cubic BaZrO3 (Pm-3m), -2.25% biaxial strain in the (001) plane; PBEsol; cell volume per atom 14.4 Å^3/atom [experiment: unstrained BaZrO3 (Pm-3m): volume = 14.73 Å³/atom (diffraction)]
L10 MnGa, spins ferromagnetic; PBEsol; net spin moment 1.20 μ_B/atom
InAl3Sb4 (R3m); LDA; calculated energy band gap 0.83 eV
In3GaAl2N6 (Cm), +2.4% biaxial strain in the (001) plane; PBEsol; largest In–ligand distance in the first coordination shell 2.208 Å; (001) out-of-plane strain -2.046 %
ordered Ge0.25Si0.75 (R3m), -2.4% uniaxial strain along [0001]; GFN1-xTB (tight binding) (remark: doubtful: the gap is so narrow that the bands may be inverted); electron effective mass 0.32 m_0
PbAl2HfO6 (Imm2), -3% biaxial strain in the (010) plane; HSE06@PBE; calculated energy band gap 4.45 eV
BaTaTe3 (P63/mmc), at 1.5 GPa; LDA; DOS near EF (about ±0.2 eV) 0.443 states/eV per atom
Hf2SnSiO8 (Pm); PBE (remark: doubtful: it includes the strain energy of another functional's geometry); heat of formation -2.70 eV/atom